Computed values

| compound | space group | system | experimental value | theory | remark | result |
|---|---|---|---|---|---|---|
| Ge2PbC3 | - | nanosheet | - | DFT (PBEsol) | - | electronic DOS in a window of about ±0.2 eV centered on the Fermi energy 0.172 states/eV per atom |
| HfNiLi2S4 | P2/m, no. 10 | on the lattice of Li2NiTiS4 | - | DFT (PBE) | - | electronic DOS in a window of about ±0.2 eV centered on the Fermi energy 0.376 states/eV per atom |
| Zn3Cs2GeAs4 | C222, no. 21 | - | - | DFT (PBEsol) | - | electronic DOS in a window of about ±0.2 eV centered on the Fermi energy 0.129 states/eV per atom |
| CaCu5-type lanthanum pentanickel | - | - | - | vdW-DF | - | electronic DOS in a window of about ±0.2 eV centered on the Fermi energy 1.202 states/eV per atom |
| CrNiAs2Se6 | C2 | at 8 GPa | - | r²SCAN+rVV10 | - | electronic DOS in a window of about ±0.2 eV centered on the Fermi energy 0.286 states/eV per atom; spin polarization ratio near the Fermi energy 2.54 %; largest on-site spin moment 2.664 μB |
| rhombohedral elemental antimony | R-3m, no. 166 | at 1.5 GPa | - | DFT (PBEsol) | doubtful: the k-mesh, or the interpolation on it, may be too coarse | electronic DOS in a window of about ±0.2 eV centered on the Fermi energy 0.091 states/eV per atom |
| ordered Nb0.5Ta0.5Si2 | F222, no. 22 | - | - | DFT (PBEsol) | - | electronic DOS in a window of about ±0.2 eV centered on the Fermi energy 0.315 states/eV per atom |
| hcp cobalt metal | P63/mmc, no. 194 | +1.6% biaxial strain in the (0001) plane | unstrained Co (P63/mmc): ordered moment 1.71 μB (powder, for Co) | PW91 | - | electronic DOS in a window of about ±0.2 eV centered on the Fermi energy 0.906 states/eV per atom; spin polarization ratio near the Fermi energy -64.62 %; largest on-site spin moment 1.569 μB; avg. in-plane stress (+ = tension) 6.924 GPa |
| Ti2NbN3 | P-3m1 | -0.75% uniaxial strain along [0001] | - | LDA (VWN) | - | electronic DOS in a window of about ±0.2 eV centered on the Fermi energy 0.448 states/eV per atom |
| Sn2GeSi | Pmm2 | - | - | DFT (LDA) | - | electronic DOS in a window of about ±0.2 eV centered on the Fermi energy 0.059 states/eV per atom; Hill-averaged shear modulus GH 34.02 GPa; Young's modulus (Voigt–Reuss–Hill average) 85.88 GPa; νH 0.262; Vickers hardness HV from an empirical formula 5.137 GPa; longitudinal wave velocity of the polycrystalline aggregate 4.490 km s⁻¹ |
| ordered Sr0.5Ca0.5WS3 | P4/mmm, no. 123 | - | - | DFT (PBEsol) | doubtful | electronic DOS in a window of about ±0.2 eV centered on the Fermi energy 0.317 states/eV per atom |
| rocksalt carborundum | - | +3.6% uniaxial strain along [111], other dimensions held | - | DFT (PBE) | - | electronic DOS in a window of about ±0.2 eV centered on the Fermi energy 0.166 states/eV per atom; mean Fermi velocity ⟨vF⟩ 5.867 10⁵ m/s; longitudinal stress in uniaxial tension (+) or compression (−) 21.93 GPa |
| ordered RuGe0.5Si0.5 | P4/mmm, no. 123 | - | - | DFT (PBEsol) | - | electronic DOS in a window of about ±0.2 eV centered on the Fermi energy 0.167 states/eV per atom |
| GaInNSb | P3m1, no. 156 | +1% biaxial strain in the (0001) plane, other dimensions held | - | DFT (PBEsol) | - | electronic DOS in a window of about ±0.2 eV centered on the Fermi energy 0.212 states/eV per atom; strain energy 1.961 meV/atom; avg. in-plane stress (+ = tension) 1.547 GPa |
| PtRu9 | P-6m2, no. 187 | - | - | DFT (LDA) | - | electronic DOS in a window of about ±0.2 eV centered on the Fermi energy 0.869 states/eV per atom |
| ordered Ta0.5Nb0.5As0.25P0.75 | C2, no. 5 | +1% uniaxial strain along [100] | - | DFT (r2SCAN) | doubtful | electronic DOS in a window of about ±0.2 eV centered on the Fermi energy 0.091 states/eV per atom |